| crystal | space group | case | functional | result | measured |
|---|---|---|---|---|---|
| ZrTiO4 | P21212 | - | DFT-HSE06 | calculated least direct gap 4.35 eV; calculated band gap with spin-orbit coupling 4.35 eV | ZrTiO4 (alloy, Pbcn): band gap = 3.65 eV (diffuse reflectance at room temperature) |
| Ti5S8 | C2/m | - | DFT-r2SCAN | formation energy -1.6 eV/atom | - |
| Mn2Fe3Al3 | Immm | (010)-oriented surface | DFT-r2SCAN | surface energy 1.9 J/m2 | - |
| NdCu4Al8 | I4/mmm | (100) surface | RPBE | adsorption energy of H by RPBE -0.48 eV | - |
| Sr2MgWO6 | C2/m | (111) surface | DFT-r2SCAN | surface energy 1.2 J/m2 | - |
| Mg2V2O7 | C2/c | - | r2SCAN+rVV10 | net magnetic moment 0.0 μB/atom | - |
| spinel Co3O4 | - | - | DFT-r2SCAN | largest atomic moment 2.34 μB; magnetisation 0.00 T; lead of parallel spins over the best other order -22 meV per magnetic atom | ordered moment = 3.02 μB (normal spinel, for Co) |
| NaAg2CuTe2 | C2/m | - | DFT-r2SCAN | calculated band gap 0.1 eV | - |